formula	space group	system	functional	remark	result	measured
In2SnTe	I-42d	temperature: 300	HSE06	k-mesh untested	largest principal value of the lattice thermal conductivity tensor at 300 K (HSE06, phonon BTE) 4.15 W m-1 K-1; directionally averaged lattice thermal conductivity κ_L of the isotopically pure crystal at 300 K from the HSE06 phonon BTE 4.06 W m-1 K-1; BTE-calculated a-axis lattice thermal conductivity κ_L at T = 300 K at the HSE06 level 4.15 W m-1 K-1; lattice contribution to the thermal conductivity along b at 300 K (Boltzmann transport, HSE06 hybrid functional) 4.15 W m-1 K-1; κ_L along c at 300 K (HSE06, phonon BTE) 3.78 W m-1 K-1	-
Mg3NiO4	Pm-3m	temperature: 300	Boltzmann equation in the hybrid HSE06	without scattering by spins	average κ_L at 300 K (HSE06, BTE) 37.68 W m-1 K-1; ratio of κ_L along the most conductive direction to that along the least conductive at 300 K (Boltzmann transport, HSE06) 1.00	-
CuHgInTe3	Cc	(22-1) slab	r²SCAN+rVV10	-	surface energy γ 0.44 J/m2	-
orthorhombic trinickel bis(arsenate)	-	-	Meep, on r²SCAN+U with the gap of HSE06	-	extinction ratio of the wire grid at 248 nm 1.3 dB; pass-axis transmittance of the wire grid at 248 nm 96 %	-
Ca2TaMoO6	P21/c	temperature: 300, grain: 20	r²SCAN+U	-	r2SCAN+U BTE 4ph share of heat-carrying phonon scattering at T = 300 K 6.9 %; r2SCAN+U BTE phonon MFP at 50% thermal conductivity accumulation at 300 K 40.0 nm	-
Ga2MgN4Sn	I-42m	gap: HSE06, wavelength: 532, thickness: 500	an independent-particle absorption spectrum (r²SCAN, shifted to HSE06's gap)	-	calculated offset of the absorption edge above E_g 0.02 eV; RI at 532 nm 2.49; birefringence at 532 nm 0.000	-
AlFe3Y2	R-3m	-	r2SCAN	-	shear modulus G 56 GPa; Young modulus 137 GPa	-
RaVS3	Cmc21	-	time-dependent r²SCAN	-	main peak position of the TDDFT energy-loss function 22.6 eV	-
Ba2Se3Zn	Pnma	-	r²SCAN+rVV10	-	bulk elastic modulus 42 GPa	-
Ga2Mg2S3Se2	P-3m1	-	r²SCAN+rVV10	-	E_f -1.18 eV/atom	-
Y2HgO4	P-3m1	temperature: 300	HSE06	-	largest principal value of the lattice thermal conductivity tensor at 300 K (HSE06, phonon BTE) 6.00 W m-1 K-1; directionally averaged lattice thermal conductivity κ_L of the isotopically pure crystal at 300 K from the HSE06 phonon BTE 5.78 W m-1 K-1; four-phonon scattering fraction for heat-carrying phonons at 300 K (BTE, HSE06) 6.6 %; κ-weighted median phonon MFP (HSE06, BTE, 300 K) 46.6 nm; BTE-calculated a-axis lattice thermal conductivity κ_L at T = 300 K at the HSE06 level 5.64 W m-1 K-1; lattice contribution to the thermal conductivity along b at 300 K (Boltzmann transport, HSE06 hybrid functional) 5.64 W m-1 K-1	-
La2LiSn6	Cmmm	-	r2SCAN	-	volume 27.3 A^3/atom	-
In2Ta3S6	R32	-	r²SCAN, for the best-conducting or the mean polarisation	above a zero of ε1 at 0.74 eV that is too damped to count	ħω_p of the lowest plasmon (most conductive polarisation or polarisation average) 19.95 eV	-
AlIn2N3	Cmc21	temperature: 300	HSE06	-	largest principal value of the lattice thermal conductivity tensor at 300 K (HSE06, phonon BTE) 56.32 W m-1 K-1; directionally averaged lattice thermal conductivity κ_L of the isotopically pure crystal at 300 K from the HSE06 phonon BTE 53.11 W m-1 K-1; four-phonon scattering fraction for heat-carrying phonons at 300 K (BTE, HSE06) 4.0 %; κ-weighted median phonon MFP (HSE06, BTE, 300 K) 404.0 nm; BTE-calculated a-axis lattice thermal conductivity κ_L at T = 300 K at the HSE06 level 47.77 W m-1 K-1; lattice contribution to the thermal conductivity along b at 300 K (Boltzmann transport, HSE06 hybrid functional) 54.36 W m-1 K-1	-
Na2O2	P-62m	-	r²SCAN0	-	volume 11.9 A^3/atom	volume 12.48 Å³/atom (diffraction)
LaPd2Ga3	P6/mmm	-	r2SCAN	-	shear modulus G 50 GPa; Young modulus 131 GPa	-
MnNi5	P4/mmm	-	r2SCAN	-	bulk elastic modulus 197 GPa	-
N2ScTi	R-3m	-	r2SCAN	-	root mean square Fermi velocity 6.23 10⁵ m/s; plasma frequency ω_p along a 5.74 eV; Drude plasma frequency for E ∥ b 5.74 eV; ħω_p,c 5.59 eV	-
BGdN2	R-3c	-	HSE06	-	calculated energy gap 3.41 eV	-
hexagonal close-packed elemental lithium	-	-	r2SCAN	-	root mean square Fermi velocity 8.78 10⁵ m/s; plasma frequency ω_p along a 6.63 eV; Drude plasma frequency for E ∥ b 6.63 eV; ħω_p,c 6.68 eV	-
ErSiO	R-3m	-	HSE06	4f levels left out	calculated energy gap 1.22 eV	-
PSbSr2Zn	P-6m2	(11-20) slab	r²SCAN+rVV10	-	IP 3.34 eV	-
S8ScTb6	Fm-3m	-	r2SCAN	-	calculated density 6.25 g/cm^3; energy relative to the most stable decomposition products -4 meV per atom; total density of states (TDOS) at E_F 0.35 per eV per atom	-
FeMnO6Y2	P21/c	(001) slab	r2SCAN	-	IP 4.72 eV	-